Computed values

Calculations on hafnium niobium telluride (HfNb₂Te₆) (P3̄1m) with DFT-LDA yield a calculated bandgap of 0.00 eV.
Calculations on Ti5VC3 (P31m) with DFT-LDA yield a DOS within ~0.2 eV of E_F of 1.066 states/eV per atom.
Calculations on Ba2CoAuN (P4/mmm) with DFT-LDA yield a ΔE_f of -0.75 eV atom⁻¹.
Calculations on MnNi₃Ga₂ intermetallic (P3̄m1) (-1.5% (0001) biaxial strain) with PBEsol+SOC yield a magnetic moment of 0.64 μ_B/atom.
Calculations on Al₅AsSb₄ (R3m) with mBEEF yield a hole effective mass (harmonic mean over directions) of 0.229 m0.
With r²SCAN+D3(BJ), we obtain for magnesium gallium selenide (MgGa₂Se₄) (R3̄m) a volume of 23.9 Å^3/atom.
With DFT (PBEsol), we obtain for Pb₃SnSeTe₃ (P4/mmm) ((001)-plane biaxial strain: +3%, cell clamped out of plane) an energy difference ΔE with respect to the unstrained lattice of 22.02 meV atom⁻¹ and an average of the two in-plane principal stresses (tension taken as positive) of 3.403 GPa.
Calculations on zirconium platinum palladium germanide (Zr₂PtPdGe₂) (P6̄m2) with mBEEF yield a ΔE_f of -0.94 eV atom⁻¹.
With HSE06 hybrid DFT, we obtain for VCuGa2 (P4/mmm) a softest optical mode frequency at q = 0 (negative if unstable) of 150.5 cm^-1.
With PBEsol+U, we obtain for gallium niobium oxide (GaNbO₄) (Cmcm) a calculated bandgap of 3.58 eV.
With r2SCAN meta-GGA, we obtain for hafnium tin carbide (Hf₃SnC) (Pm3̄m) a ΔE_f of -0.50 eV atom⁻¹.
With PBEsol+SOC, we obtain for RuCo2Ag (P3m1) a DOS within ~0.2 eV of E_F of 0.981 states/eV per atom, a largest atomic spin magnetic moment of 1.708 Bohr magnetons and a magnitude of the largest atomic orbital magnetic moment of 0.104 Bohr magnetons.
With r2SCAN meta-GGA, we obtain for lutetium gallium nitride (Lu₃GaN) (Pm3̄m) a calculated density of 10.53 g cm⁻³, an average nearest-neighbor distance ⟨d_NN⟩ of 2.479 Å, a lattice parameter a of 4.579 Å and a ⟨d⟩ from the Lu site to its 2 NNs of 2.289 Å.
Calculations on BaCaBeSb2 (Cmc21) with DFT (PBEsol) yield a softest optical mode frequency at q = 0 (negative if unstable) of 53.84 cm^-1.
Calculations on Al₅N₂PSbAs (Cm) with PET-MAD-S 1.6 (machine-learned potential) yield a volume of 16.8 Å^3/atom.
With r²SCAN+D3(BJ)-ATM+SOC, we obtain for Sr₂CdBi₂ intermetallic (Cmc2₁) a volume of 34.9 Å^3/atom.
Calculations on MgScTi intermetallic (P3m1) (lattice fixed to that of MgScZr) with DFT (PBEsol) yield a DOS within ~0.2 eV of E_F of 1.172 states/eV per atom, a mean magnitude of the group velocity on the Fermi surface of 1.450 10⁵ m/s, a free-carrier plasma energy averaged over all directions of 2.105 eV, an unscreened plasma energy in the basal plane of 2.318 eV, an intraband plasma frequency ω_p (E ∥ c) of 1.599 eV and a bulk resistivity × MFP, directional mean of 21.06 10⁻¹⁶ Ω m².
With AK13, we obtain for half-Heusler TiIrSb (F-43m) an orientationally averaged electronic relative permittivity ε_r,∞ of 16.84, a polarization-averaged long-wavelength refractive index of 4.103 and a birefringence n_∥ − n_⊥ relative to the optic axis of 0.000.
With PBEsol on HSE06 bands with spin–orbit coupling, we obtain for Zn₂SSe (R3m) (+1% (0001) biaxial strain) an orientation-averaged electron mobility at 300 K of 489.3 cm²/Vs, an electron mobility μ_n (avg. in strained plane, T = 300 K) of 493.6 cm²/Vs, an electron mobility μ_⊥ (perpendicular to the strained plane, T = 300 K) of 480.5 cm²/Vs, an orientation-averaged mobility of holes at 300 K of 69.32 cm²/Vs, a 300 K average hole mobility in the plane of the applied strain of 91.19 cm²/Vs and a mobility of holes along the normal to the strained plane at T = 300 K of 25.58 cm²/Vs.
With r2SCAN meta-GGA, we obtain for emplectite (CuBiS₂) (uniaxially strained by -0.8% along [001]) a calculated bandgap of 0.70 eV. Experimentally, unstrained CuBiS2 (Pnma) has a band gap of 1.65 eV (approximate value).
Calculations on MgTiPdIn intermetallic (F4̄3m) with DFT-LDA yield a volume of 16.7 Å^3/atom.
Calculations on titanium aluminum silicide (TiAlSi) (P3₂12) with DFT (PBEsol) (remark: without LO-TO splitting) yield a maximum zone-center phonon frequency (no LO-TO splitting) of 384 cm^-1.
Calculations on InPS₃Se (P1) (uniaxially strained by -1.5% along [001]) with DFT (PBEsol) yield a softest optical mode frequency at q = 0 (negative if unstable) of 62.23 cm^-1, an orientationally averaged electronic relative permittivity ε_r,∞ of 6.512 and a polarization-averaged long-wavelength refractive index of 2.552.
Calculations on aluminum gallium phosphide (AlGaP₂) (P4̄m2) ((4+4) SL) with r2SCAN meta-GGA yield a lattice thermal conductivity at 300 K, averaged over x, y and z of 45.37 W/(m K), a basal-plane (⊥ c) lattice thermal conductivity at T = 300 K of 53.77 W/(m K) and an isotopically pure lattice thermal conductivity κ_pure at 300 K, averaged over x, y and z of 46.85 W/(m K).
With HSE06 hybrid DFT, we obtain for Sc₆Al₂CN (Fm3̄m) (uniaxially strained by +1.2% along [111]) a calculated bandgap of 0.00 eV.
With PET-MAD-S 1.6 (machine-learned potential), we obtain for barium copper oxide (Ba₂CuO₃) (Immm) (+1% uniaxial deformation along [001], cell otherwise fixed) a softest optical mode frequency at q = 0 (negative if unstable) of 91.59 cm^-1.
With DFT (PBEsol), we obtain for titanium aluminum antimonide (Ti₄AlSb) (P1̄) a volume of 16.9 Å^3/atom.
With DFT (PBEsol), we obtain for Mg₂PbSiSb₄ (I4̄) (remark: without LO-TO splitting) a maximum zone-center phonon frequency (no LO-TO splitting) of 326 cm^-1.
Calculations on W2RhCuAl8 (P312) with HSE06 hybrid DFT (remark: doubtful: it includes the strain energy of another functional's geometry) yield a ΔE_f of -0.16 eV atom⁻¹.
With HSE06+D3, we obtain for BBr3 (P63/m) (at 2 GPa) a volume of 27.3 Å^3/atom. Experimentally, BBr3 (P63/m) at ambient pressure has a volume of 30.65 Å³/atom (diffraction).
Calculations on GdCuO2 (P63/mmc) (at 4.5 GPa) with rigid-ion Morse (force field) (remark: doubtful: it relaxed to a cell whose proportions differ from the given one's by over 8%) yield a volume of 15.1 Å^3/atom.
With HSE06 hybrid DFT, we obtain for HfZrMoCu intermetallic (F4̄3m) a ΔE_f of -0.03 eV atom⁻¹.